r2SCAN meta-GGA gives SrPd2ZnAl (I-4m2) a ΔE_f of -0.65 eV/atom.
HLE17 gives a substitutional gold impurity at the indium site in CuAu-type copper indium disulfide (sublattice concentration 1/8) (remark: doubtful: the moment doesn't fit the electron count, so bands are partly filled on this k-mesh) a cell spin magnetic moment of 0.885 μB and a largest local spin magnetic moment μ_spin of 0.096 μB.
r2SCAN meta-GGA predicts that a neutral Ni vacancy (next to 5 Ni and 7 Pt) in Pt7Ni5 (P2/m) (24-atom cell, Pt-rich) has a formation enthalpy of 1.05 eV.
DFT (PBEsol) predicts that a substitutional tin impurity at the indium site in Y-Co-In compound Y3Co3In (Cmcm, No. 63) (sublattice concentration 1/6) has a density of states N(E) averaged over approximately E_F ± 0.4 eV of 0.940 states/eV per atom, a spin polarisation in the vicinity of the Fermi level of -8.33 %, a cell spin magnetic moment of 5.319 μB and a largest local spin magnetic moment μ_spin of 0.514 μB.
DFT (PBEsol) gives a (100)-oriented surface of magnesium cadmium mercury sulfide MgCd2Hg2S5 (I-4m2, No. 119) (t_film = 4.1 Å) an ionization potential of 5.84 eV.
HSE06 hybrid DFT gives a substitutional arsenic impurity at the silicon site (site 2 of 2) in calcium silicide CaSi3 (I4/mmm, No. 139) (sublattice concentration 1/48) a substitution energy of -0.45 eV.
r2SCAN meta-GGA gives a (010)-oriented surface of cesium palladium gold oxide Cs2PdAuO4 (Amm2, No. 38) (t_film = 13.0 Å) a work function Φ of 3.76 eV.
SevenNet-0 (machine-learned potential) gives a substitutional sodium impurity at the calcium site in calcium lanthanum selenide CaLa2Se4 (P2/m, No. 10) (sublattice concentration 1/4) a substitution energy of 1.97 eV.
r²SCAN+rVV10 gives Cd4HgS4Te(010) (Cm, No. 8) (t_film = 8.4 Å) an electron affinity χ of 4.19 eV.
mBEEF predicts that a (010)-oriented film of Y6N5F (~10 Å thick ({110} of the parent cubic lattice), outermost Y replaced by In) has a work function Φ of 4.50 eV.
HSE06 hybrid DFT gives a (10-10)-oriented surface of Pt-Ag compound Pt3Ag2 (P-3m1, No. 164) (t_film = 9.5 Å) a theoretical VBM–CBM gap of 0.00 eV.
MS0 predicts that a substitutional tantalum impurity at the gallium site in zinc blende gallium(III) antimonide (3.7% Ta doping) (remark: doubtful: the moment doesn't fit the electron count, so bands are partly filled on this k-mesh) has a cell spin magnetic moment of 1.75 μB and a largest local spin magnetic moment μ_spin of 1.026 μB.
rVV10 gives the lithium uranium bromide Li2UBr6 (P-31c, No. 163) (remark: not the ground state) a unit cell dimension a of 6.867 Å, a c of 12.57 Å, a ρ of 4.729 g/cm3, an average distance from each atom to its closest neighbor of 2.771 Å and a mean interlayer distance of 6.288 Å.
r2SCAN meta-GGA gives V2CuNi5 (Cmmm) a ρ of 8.638 g/cm3, an average distance from each atom to its closest neighbor of 2.496 Å, a unit cell dimension a of 4.992 Å, a lattice constant b of 7.069 Å, a c of 5.000 Å and a mean nearest-neighbour (NN) distance of nickel for a coordination number of 12 of 2.498 Å.
r²SCAN+SOC predicts that a (11-20)-oriented surface of Nb-W-Mo compound Nb2W3Mo4 (P-3m1, No. 164) (t_film = 6.7 Å) has a work function Φ of 4.72 eV.
PET-OMat-S (machine-learned potential) gives a neutral H interstitial in NiGe2 (Fm-3m) (24-atom cell, Ge-rich) a formation enthalpy of 1.15 eV.
DFT (PBEsol) gives As substituting for Te in MgHgTe2 (I-42d) (1 in 20) a substitution energy of 1.39 eV.
DFT (PBEsol) gives a neutral silver vacancy in silver indium titanium selenide Ag3InTiSe4 (P-43m, No. 215) (36-atom supercell, elemental reference states) a formation enthalpy of 0.95 eV.
r2SCAN meta-GGA gives the (100) surface of Na3TaS4 (I-42m) (9.2 Å film) a surface energy σ of 0.44 J m⁻².
DFT (PBEsol) gives the (001) surface of Sc3Au2Ga4 (C2/m) (14.6 Å film) a work function Φ of 4.14 eV.
mBEEF gives K2ScSbTe4 (P2/m) a theoretical VBM–CBM gap of 1.34 eV.
HSE12s predicts that the (110) surface of Hf4CN (I41md) (10.7 Å film) has a density of states N(E) averaged over approximately E_F ± 0.2 eV of 0.523 states/eV per atom.
MACE-MPA-0 (machine-learned potential) gives A15 Zr3Au a ΔE_f of -0.35 eV/atom.
vdW-DF2 predicts that a substitutional iron impurity at the nickel site in strontium nickel copper antimonide Sr2NiCuSb2 (P-6m2, No. 187) (sublattice concentration 1/4) has a spin polarisation in the vicinity of the Fermi level of -4.68 %, a cell spin magnetic moment of 2.653 μB and a largest local spin magnetic moment μ_spin of 2.767 μB.
r²SCAN+D3(BJ) gives a 2D sheet of Pt2SSe3 (Cm, No. 8) (2L) (remark: doubtful) an electron affinity χ of 4.93 eV.
r2SCAN meta-GGA predicts that a neutral Ru vacancy in MgRuAs (P4/nmm) (24-atom cell) has an average outward breathing displacement of the defect's nearest neighbours of -0.059 Å and a max. displacement of host atoms of 0.224 Å.
HSE06 hybrid DFT gives a neutral arsenic vacancy (site 2 of 3) in In8As7Sb (I-42m, No. 121) (32-atom supercell, elemental reference states) (remark: doubtful: it includes the strain energy of another functional's geometry) a formation enthalpy of 3.05 eV.
DFT-LDA predicts that HCdOF(100) (Pmn21, No. 31) (t_film = 12.1 Å) has a surface energy σ of 0.86 J m⁻².
HSE06 hybrid DFT predicts that double perovskite La2CoPtO6(010) (t_film = 11.6 Å) has an electron affinity χ of 4.27 eV.
HSE06 hybrid DFT predicts that AuSn (Pnma) (remark: doubtful: it includes the strain energy of another functional's geometry) has a ΔE_f of -0.10 eV/atom. Experiment gives AuSn (P63/mmc) a formation enthalpy of -30.5 kJ/mol, or -0.158 eV per atom (at 273 K, by metal solution calorimetry).
MS1 predicts that a substitutional silicon impurity at the boron site (site 3 of 3) in AlB6N7 (C2, No. 5) (sublattice concentration 1/24) (remark: doubtful: it includes the strain energy of another functional's geometry) has a substitution energy of 4.22 eV.
r2SCAN meta-GGA gives a (001)-oriented film of Cr-Pd compound CrPd4 (roughly 8 angstroms thick) (remark: not the ground state) a density of states N(E) averaged over approximately E_F ± 0.2 eV of 1.047 states/eV per atom, a spin polarisation in the vicinity of the Fermi level of 62.51 % and a largest local spin magnetic moment μ_spin of 3.710 μB.